Computed values

GFN1-xTB (tight binding) predicts that luberoite (Pt₅Se₄) has a computed band gap of 0.00 eV.
HSE06 gives the (010) facet of thallium(III) selenide [C2/c] (12.6 Å thick layer) a computed band gap of 1.29 eV.
HSE12s predicts that the (101) surface of La4YGa5 [P4/mmm] (10.8 Å film) has a computed band gap of 0.00 eV.
LDA predicts that AgSn2Se3 [Immm] has a computed band gap of 0.00 eV.
HSE06 predicts that the (001) facet of HfGe [Fm3̄m] (16.1 Å thick layer) has a computed band gap of 0.00 eV. Measurements on bulk HfGe (Pnma) find a band gap of 0 eV (metallic, no gap).
LDA predicts that the (100) facet of HgAg₂SI₂ [Cmc2₁] (13.6 Å thick layer) has a computed band gap of 1.50 eV.
PBEsol gives the (110) surface of LaN2 [Fm-3m] (8.1 Å film) a computed band gap of 0.00 eV.
HISS predicts that the (110) facet of Au₄Ca₅Ge [P4/mmm] (7.5 Å thick layer) has a computed band gap of 0.00 eV.